{"formula": "ordered TaAs0.5P0.5", "sg": "Imm2", "case": "-2.25% biaxial strain in the (001) plane, other dimensions held", "xc": "PBE", "remark": "doubtful", "density of electronic states g(E) within roughly 0.2 eV on either side of the Fermi level [states/eV per atom]": 0.130}
{"formula": "YFeSi", "sg": "P4/nmm", "xc": "WC+SOC", "density of electronic states g(E) within roughly 0.2 eV on either side of the Fermi level [states/eV per atom]": 0.898}
{"formula": "CoNiAl2", "sg": "P4/mmm", "xc": "PBE", "density of electronic states g(E) within roughly 0.2 eV on either side of the Fermi level [states/eV per atom]": 0.604, "mean magnitude of the group velocity on the Fermi surface [10⁵ m/s]": 3.575}
{"formula": "TaMoSe4", "sg": "P-6m2", "case": "-0.8% uniaxial strain along [11-20]", "xc": "r2SCAN+rVV10", "density of electronic states g(E) within roughly 0.2 eV on either side of the Fermi level [states/eV per atom]": 0.406}
{"formula": "TaSi3C2Ge2", "sg": "P3m1", "xc": "r2SCAN+rVV10", "density of electronic states g(E) within roughly 0.2 eV on either side of the Fermi level [states/eV per atom]": 0.342}
{"formula": "CuAl7", "sg": "R-3m", "xc": "PBEsol", "density of electronic states g(E) within roughly 0.2 eV on either side of the Fermi level [states/eV per atom]": 0.373}
{"formula": "FePtNi6", "sg": "Pmm2", "case": "-1.5% biaxial strain in the (001) plane", "xc": "TPSS", "density of electronic states g(E) within roughly 0.2 eV on either side of the Fermi level [states/eV per atom]": 1.216, "spin polarization near EF [%]": -71.24, "largest local magnetic moment (spin contribution) [Bohr magnetons]": 2.956}
{"formula": "ordered W1.5Mo0.5IrCu", "sg": "Pm", "xc": "r²SCAN", "density of electronic states g(E) within roughly 0.2 eV on either side of the Fermi level [states/eV per atom]": 0.667}
{"formula": "MnP-type RhGe", "xc": "PBE", "density of electronic states g(E) within roughly 0.2 eV on either side of the Fermi level [states/eV per atom]": 0.480}
{"formula": "rhombohedral Sb", "case": "-2.25% biaxial strain in the (10-10) plane, other dimensions held", "xc": "PBE", "remark": "doubtful: the k-mesh, or the interpolation on it, may be too coarse", "density of electronic states g(E) within roughly 0.2 eV on either side of the Fermi level [states/eV per atom]": 0.111}
{"formula": "PdFe", "sg": "R-3m", "experiment": "PdFe (CuAuI type, P4/mmm): ordered moment = 2.85 μB (for Fe)", "xc": "PBEsol", "density of electronic states g(E) within roughly 0.2 eV on either side of the Fermi level [states/eV per atom]": 0.843, "mean magnitude of the group velocity on the Fermi surface [10⁵ m/s]": 3.901, "spin polarization near EF [%]": -66.47, "largest local magnetic moment (spin contribution) [Bohr magnetons]": 2.838}
{"formula": "Li2Sn", "sg": "Fm-3m", "xc": "r²SCAN", "density of electronic states g(E) within roughly 0.2 eV on either side of the Fermi level [states/eV per atom]": 0.630, "mean magnitude of the group velocity on the Fermi surface [10⁵ m/s]": 6.757}
{"formula": "TiVZn6", "sg": "P4/mmm", "xc": "PW91", "density of electronic states g(E) within roughly 0.2 eV on either side of the Fermi level [states/eV per atom]": 0.678}
{"formula": "InBNAs", "sg": "P3m1", "xc": "r²SCAN", "remark": "doubtful", "density of electronic states g(E) within roughly 0.2 eV on either side of the Fermi level [states/eV per atom]": 0.296, "mean magnitude of the group velocity on the Fermi surface [10⁵ m/s]": 8.286}
{"formula": "hexagonal close-packed Ru", "xc": "r²SCAN", "density of electronic states g(E) within roughly 0.2 eV on either side of the Fermi level [states/eV per atom]": 0.758}
{"formula": "NiFe", "sg": "Pm-3m", "case": "at 5 GPa", "experiment": "Fe0.5Ni0.5 (alloy, Fm-3m) at ambient pressure: ordered moment = 2.6 μB (for Fe, neutron diffraction and magnetometry)", "xc": "PBE", "density of electronic states g(E) within roughly 0.2 eV on either side of the Fermi level [states/eV per atom]": 1.541, "spin polarization near EF [%]": -81.01, "largest local magnetic moment (spin contribution) [Bohr magnetons]": 2.749}
{"formula": "rock-salt ZrN", "experiment": "shear modulus = 160 GPa, Young's modulus = 510 GPa (fcc), C11 = 471 GPa (rock salt), C12 = 88 GPa (295 K, neutron scattering)", "xc": "PBE", "density of electronic states g(E) within roughly 0.2 eV on either side of the Fermi level [states/eV per atom]": 0.337, "mean magnitude of the group velocity on the Fermi surface [10⁵ m/s]": 10.10, "Hill-averaged shear modulus GH [GPa]": 147.3, "Hill-averaged Young's modulus [GPa]": 369.4, "elastic stiffness constant C11 [GPa]": 529.0, "elastic stiffness constant C12 [GPa]": 111.1}
{"formula": "Ta4Ge3", "sg": "R3m", "xc": "PBE", "density of electronic states g(E) within roughly 0.2 eV on either side of the Fermi level [states/eV per atom]": 0.813}
{"formula": "Mn6IrCoN2", "sg": "Fm-3m", "xc": "PBE", "density of electronic states g(E) within roughly 0.2 eV on either side of the Fermi level [states/eV per atom]": 1.218, "spin polarization near EF [%]": 5.61}
{"formula": "ordered Hf0.5Ti0.5Si2", "sg": "F222", "case": "at 2.5 GPa", "xc": "SCAN", "density of electronic states g(E) within roughly 0.2 eV on either side of the Fermi level [states/eV per atom]": 0.326}
{"formula": "CuInO2", "sg": "P4mm", "xc": "PBEsol", "density of electronic states g(E) within roughly 0.2 eV on either side of the Fermi level [states/eV per atom]": 0.302, "mean magnitude of the group velocity on the Fermi surface [10⁵ m/s]": 5.527}
{"formula": "CoF3", "sg": "R-3c", "case": "+3.6% shear strain between [11-20] and [0001]", "experiment": "unstrained CoF3 (rhombohedral VF3 type, R-3c): ordered moment = 4.4 μB (for Co, neutron diffraction)", "xc": "PBE", "density of electronic states g(E) within roughly 0.2 eV on either side of the Fermi level [states/eV per atom]": 0.863, "spin polarization near EF [%]": -57.65, "largest local magnetic moment (spin contribution) [Bohr magnetons]": 1.859, "strain energy [meV/atom]": 2.748, "shear component of the stress tensor [GPa]": 2.045}
{"formula": "AsGaAlP3", "sg": "P3m1", "case": "on the lattice of InGaAlP3", "xc": "PBEsol", "density of electronic states g(E) within roughly 0.2 eV on either side of the Fermi level [states/eV per atom]": 0.266}
{"formula": "CoCuAl2", "sg": "P4/mmm", "xc": "WC", "density of electronic states g(E) within roughly 0.2 eV on either side of the Fermi level [states/eV per atom]": 0.397, "mean magnitude of the group velocity on the Fermi surface [10⁵ m/s]": 5.544, "spin polarization near EF [%]": 0.45, "largest local magnetic moment (spin contribution) [Bohr magnetons]": 0.475}
{"formula": "SrMgH4", "sg": "P4/mmm", "xc": "PBE+D4", "density of electronic states g(E) within roughly 0.2 eV on either side of the Fermi level [states/eV per atom]": 0.053}
{"formula": "PbGe", "sg": "F-43m", "xc": "PBE", "density of electronic states g(E) within roughly 0.2 eV on either side of the Fermi level [states/eV per atom]": 0.187, "mean magnitude of the group velocity on the Fermi surface [10⁵ m/s]": 7.897}
{"formula": "Ti3V3GeSi2", "sg": "P-6", "case": "on the lattice of Ti3Co3GeSi2", "xc": "PBEsol", "density of electronic states g(E) within roughly 0.2 eV on either side of the Fermi level [states/eV per atom]": 0.888}
{"formula": "ordered Cd1.5Zn1.5CSe", "sg": "Cmm2", "case": "on the lattice of Cd3Zn3C2Te2", "xc": "PBEsol", "density of electronic states g(E) within roughly 0.2 eV on either side of the Fermi level [states/eV per atom]": 0.209}
{"formula": "B2 MgAg", "sg": "Pm-3m", "case": "-1.5% biaxial strain in the (111) plane", "xc": "vdW-DF-C09", "density of electronic states g(E) within roughly 0.2 eV on either side of the Fermi level [states/eV per atom]": 0.280, "mean magnitude of the group velocity on the Fermi surface [10⁵ m/s]": 13.07, "strain energy [meV/atom]": 5.172, "mean in-plane stress σ∥ (positive = tensile) [GPa]": -2.913}
{"formula": "PbTl2C2", "sg": "P-3m1", "xc": "r²SCAN", "density of electronic states g(E) within roughly 0.2 eV on either side of the Fermi level [states/eV per atom]": 0.662}
{"formula": "AlSn", "sg": "P3m1", "xc": "LDA", "density of electronic states g(E) within roughly 0.2 eV on either side of the Fermi level [states/eV per atom]": 0.473}
{"formula": "fluorite-type CoSi2", "sg": "Fm-3m", "case": "-0.75% biaxial strain in the (001) plane", "xc": "PBEsol", "density of electronic states g(E) within roughly 0.2 eV on either side of the Fermi level [states/eV per atom]": 0.337, "mean magnitude of the group velocity on the Fermi surface [10⁵ m/s]": 7.530, "strain energy [meV/atom]": 0.838}